Computed values

- B₄V (Immm, #71): optB88-vdW formation energy per atom -0.3 eV atom⁻¹
- La2BiAs (P4/mmm), at 2 GPa: PET-MAD-S 1.6 (machine-learned potential) V/N 32 Å³/atom
- Ag₃AsO₃ (R3c, #161), (0001) biaxial strain, ε = +1.5%: DFT-r2SCAN reciprocal of the direction-averaged inverse hole effective mass 1.098 mₑ, strain-induced change in total energy 1.553 meV/atom, average in-plane stress (σ_xx + σ_yy)/2 (tensile > 0) 1.286 GPa
- ordered PbMg₀.₅Zn₀.₅Se₂ (Pmmm, #47): DFT-r2SCAN lattice parameter a 4.148 Å, lattice parameter b 5.843 Å, c lattice constant 8.296 Å, D_calc 6.772 g/cm³, mean nearest-neighbour distance 2.917 Å
- CrRh₂ (I4/mmm, #139): TM formation energy per atom 0.0 eV atom⁻¹
- Hf4FeAl2O (P-3m1): DFT-PBEsol net magnetic moment μ 0.0 μ_B/atom
- IrMnO₄ (P2/m, #10): rVV10 minimum pair distance r_min around Ir sites 2.026 Å
- BiCu₂Ni₆SbSn₄ (P1, #1), at the lattice parameters of Ni₆Au₂Sn₄BiSb: N12 electronic density of states near the Fermi level (within about 0.4 eV) 0.491 states/eV per atom
- O₂SrZn (P4/mmm, #123): optB88-vdW (remark: without LO-TO splitting) highest-frequency Γ mode without LO–TO splitting 490 cm-1
- LaGa2 (P6/mmm), +2% uniaxial strain along [1-100], other dimensions held: DFT-r2SCAN electronic density of states near the Fermi level (within about 0.2 eV) 0.460 states/eV per atom, average Fermi velocity 5.140 10⁵ m/s, strain-induced change in total energy 4.792 meV/atom, longitudinal stress in uniaxial tension (+) or compression (−) 3.175 GPa
- S₂Se₆V₃W (P3m1, #156), at the lattice parameters of WMo₃S₂Se₆: rev-vdW-DF2 electronic density of states near the Fermi level (within about 0.4 eV) 0.440 states/eV per atom, spin polarisation near the Fermi level -14.82 %, max. atomic spin moment m_s 0.829 Bohr magnetons
- Hf3Co6B3Si2Ge (Fmm2), -0.75% biaxial strain in the (001) plane: DFT-PBEsol electronic density of states near the Fermi level (within about 0.4 eV) 0.516 states/eV per atom, strain-induced change in total energy 1.638 meV/atom, average in-plane stress (σ_xx + σ_yy)/2 (tensile > 0) -3.090 GPa
- C₄Te₆ (P2₁/c, #14): rVV10 (remark: doubtful) lattice parameter a 6.925 Å, lattice parameter b 7.215 Å
- HfPbSe₃ (Pm3̄m, #221): HLE16 (remark: doubtful) relative permittivity ε_r (electronic contribution, averaged over directions) 13.53, directionally averaged long-wavelength refractive index 3.678
- At₃Bi (R3̄, #148): HSE06+D3(BJ) effective mass of electrons 0.28 mₑ
- AlN (R3m, #160): r²SCANh calculated E_g^dir 5.622 eV; vs observed: AlN (F-43m): smallest direct gap 5.93 eV (film, spectroscopic ellipsometry)
- AsNa₃S₄ (I4̄3m, #217): DFT (LDA) effective mass of electrons 0.51 mₑ
- BaCoH₆Li (F4̄3m, #216): DFT-r2SCAN formation energy per atom -0.4 eV atom⁻¹
- Mn₃Ni₄Pd (Pmm2, #25): PET-OMat-S (machine-learned potential) (remark: not the ground state; without LO-TO splitting) highest-frequency Γ mode without LO–TO splitting 254 cm-1
- AsBa₄S₃ (Pm3̄m, #221), (111) biaxial strain, ε = +1.2%: TASK electronic density of states near the Fermi level (within about 0.2 eV) 0.564 states/eV per atom
- AlF₆K₃ (I4/mmm, #139): vdW-DF-cx formation energy per atom -3.4 eV atom⁻¹; vs observed: AlF6K3 (tetragonal, I41/a): formation enthalpy -3326.3 kJ/mol, or -3.4475 eV/atom (298 K)
- Ba₃CoIr₂La₆ (P3̄1m, #162): mBEEF (remark: doubtful: it includes the strain energy of another functional's geometry) formation energy per atom -0.3 eV atom⁻¹
- Mg2Hg6S5Se3 (P3m1): TPSSh calculated E_g^dir 0.295 eV
- L12 FePt₃ (Pm3̄m, #221), uniaxially strained by -0.8% along [111]: DFT-PBEsol (remark: not the ground state) net magnetic moment μ 1.1 μ_B/atom; vs observed: unstrained FePt3 (disordered fcc, Fm-3m): saturation moment per atom 1 μB (disordered by cold working, low temperature)